Simulation summary

HSE06 hybrid DFT predicts that Ba₃Hf₂ZrO₉ (space group P6₃/mmc) has a computed band gap of 4.94 eV. r2SCAN+rVV10 gives BeNi₃S₄ (space group P-4m2) a magnetic moment of 0.00 μB/atom. r2SCAN+rVV10 predicts that CsAgC2 (space group P42/mmc) has a density of 3.81 g/cm³, an energy above competing phases of 406 meV/atom and a cohesive energy of 4.49 eV/atom. r2SCAN+U+rVV10 predicts that NaMnO2 (space group Pnnm) has a magnetic moment of 0.00 μB/atom. the Bethe-Salpeter equation (on r2SCAN's bands) predicts that AlBO₃ (space group C2/c) (gap: HSE06) has a binding energy of the lowest singlet exciton by the Bethe-Salpeter equation of 0.666 eV, a height of the first bright exciton above the lowest singlet of 0.000 meV, a separation of the lowest singlet from the first that isn't dark of 0.000 meV, a total oscillator strength of the first bright exciton of 1.83 per nm³ and a best-polarised oscillator strength of the first bright exciton of 5.5 per nm³. G0W0 from r2SCAN gives CsTaF₆ (space group P4₂/mcm) a least direct gap by G0W0 from r2SCAN of 11.37 eV and an excess of the least direct gap over the band gap by G0W0 from r2SCAN of 0.04 eV. HSE06 hybrid DFT predicts that RbPO3 (space group R3m) has a volume of 20.7 Å³/atom. Measurements on RbPO3 (P21/c) find a volume of 16.50 Å³/atom (diffraction). r2SCAN meta-GGA gives Co₂AlGe₂ (space group P-3m1) a shear modulus of 74 GPa and a Young's modulus of 192 GPa.